Simulation summary

Nb2PtNiSi2 (P2_1/m) / SevenNet-l3i5 (machine-learned potential) / formation energy: -0.8 eV/atom
Cr5B2Si (I4/mcm) / DFT (PBEsol) / cell volume per atom: 10 A^3/atom
BiBr (bismuth(I) bromide) (C2/m), at the lattice parameters of BiI / r2SCAN+D3(BJ) / orientationally averaged effective hole mass (harmonic average): 0.776 m_e
NiTi2 (Fm-3m) / revPBE / cell volume per atom: 17 A^3/atom; vs experiment: NiTi2 (Fd-3m): volume 14.94 Å³/atom (diffraction)